Simulation summary

Q: What does r²SCAN give for AgCeAs2 (#129)?
A: The mean atomic volume is 21.4 Å³ per atom.
In experiments on it, the volume is 21.88 Å³/atom (diffraction).

Task: estimate the r²SCAN+rVV10 result for Cs8K8Pb15AuCl48 (P1).
Answer: crystallographic density Dx 4.06 g cm⁻³, energy above the convex hull of competing phases 43 meV/atom and atomisation energy per atom 3.34 eV atom⁻¹

Q: What does DD-r²SCANH with spin-orbit coupling give for CuPt-ordered GaInP2 (#160)?
A: The excess of the smallest direct bandgap over the fundamental bandgap at the DD-r2SCANH level is 0.00 eV.

Task: estimate the r²SCAN result for Ti2ThO6 (#15).
Answer: modulus of rigidity 73 GPa and Young modulus 193 GPa

Task: estimate the r²SCAN+U result for FeIn7V8O28 (C2).
Answer: mean atomic volume 13.2 Å³ per atom

Q: What does r²SCAN+U give for the (100) V2FeO6 surface (#2) (on: anion)?
A: The adsorption energy of atomic hydrogen on a surface anion is -0.50 eV.

Q: What does r²SCAN give for the (102) Ni2SmP2 surface (#139) (spin-unpolarized)?
A: The work function φ is 4.13 eV.

Task: estimate the r²SCAN result for the (101) Ta2Ti2C3 surface (#12).
Answer: work function φ 3.58 eV

Task: estimate the derived from a search for surface states (r²SCAN+rVV10) result for CdAg2SiTe4 (#82) (remark: a learned potential puts a cut that couldn't be used 0.07 J/m² lower).
Answer: fraction of the bulk semilocal band gap retained at the surface 87 %

Q: What does HSE06 give for Re2Pr3O9 (#2)?
A: The ε∞ is 5.06, the min ω_opt(Γ) is 61 cm^-1 and the ω_max(Γ) with LO–TO splitting is 798 cm^-1.

Q: What does RPA, on RPBE's structures give for the (001) AuPd6V surface (#123)?
A: The RPA adsorption energy of H is -0.32 eV, the E_ads^RPA(CO) is -0.91 eV and the adsorption energy difference (H minus CO) in the random phase approximation is 0.59 eV.

Task: estimate the r²SCAN+rVV10 result for CuSiPSe (#160).
Answer: formation enthalpy -0.27 eV atom⁻¹